According to hybrid DFT (HSE06), LiBH₄ in P4₂/nmc has a computed least direct gap of 7.09 eV. At the hybrid DFT (HSE06) level, Li2BeSbH in R3m shows a computed least direct gap of 3.01 eV, a density of 3.17 g/cm³ and an energy above competing phases of 60 meV/atom. Experiment gives PbHfO3 (perovskite, Pbam) a band gap of 3.4 eV (optical measurement). At the hybrid DFT (HSE06) level, PbHfO3 in R3c shows a computed least direct gap of 4.02 eV. At the hybrid DFT (HSE06) level, BaCuSi₂As₃ in P2₁/m shows a computed least direct gap of 1.44 eV. At the DFT (r2SCAN) level, AuGaTe in R3m shows a computed least direct gap of 1.46 eV. According to hybrid DFT (HSE06), SrBi2Te4 in R-3m has a computed least direct gap of 1.12 eV. At the hybrid DFT (HSE06) level, BaZnOS in Cmcm shows a computed least direct gap of 3.69 eV. At the hybrid DFT (HSE06) level, Li₂SrO₂ in P3̄m1 shows a computed least direct gap of 6.01 eV.